First-principles data

formula, space group, system, method, volume [Å³ per atom], measured
AlGaN2, "P3m1, #156", +1.5% biaxial strain in the (0001) plane, PET-MAD-S 1.6 (machine-learned potential), 11, -
Sn3Si2C3, P3m1, -, DFT (LDA), 16, -
MoGeSi, I4mm, -, DFT-PBEsol, 14, -
NbIrSi, Pnma, -, optB88-vdW, 15, volume = 14.76 Å³/atom (diffraction)
SnZnCSe, "I2_12_12_1, #24", +0.75% uniaxial strain along [010], PET-OMAD-S (machine-learned potential), 19, -
half-Heusler PdMnSb, -, no spin, DFT-PBE, 19, PdMnSb (F-43m): volume = 20.16 Å³/atom (diffraction)
hexagonal diamond Si, P63/mmc, -, optB86b-vdW, 20, "Si (Fd-3m): volume = 20.02 Å³/atom (298 K, diffraction)"
2H-niobium(IV) telluride, "P6_3/mmc, #194", -, r²SCAN+D3(BJ), 27, NbTe2 (C2/m): volume = 26.20 Å³/atom (diffraction)
FePt3, "P4/mmm, #123", -0.8% uniaxial strain along [100], DFT (LDA), 14, unstrained FePt3 (Pm-3m): volume = 14.42 Å³/atom (diffraction)
paraelectric lithium metaniobate, -, at 6 GPa, PET-OMAD-S (machine-learned potential), 10, LiNbO3 (R-3c) at ambient pressure: volume = 10.29 Å³/atom (diffraction)
Cd6SSe5, "P3m1, #156", -, Stillinger-Weber (force field), 27, -
Sn3In, "Fm-3m, #225", -, DFT-PBEsol, 26, -
PbSiSb2, "R3m, #160", -, DFT-PBEsol, 32, -
KCuH3, I4/mcm, +1.5% biaxial strain in the (001) plane, PET-OMAD-S (machine-learned potential), 11, -
AlGa2In2As5, "R3m, #160", +1% uniaxial strain along [1-100], PET-MAD-S 1.6 (machine-learned potential), 25, -
Ti3SeS2, "Cm, #8", -1.6% uniaxial strain along [100], CHGNet 0.3.0 (machine-learned potential), 16, -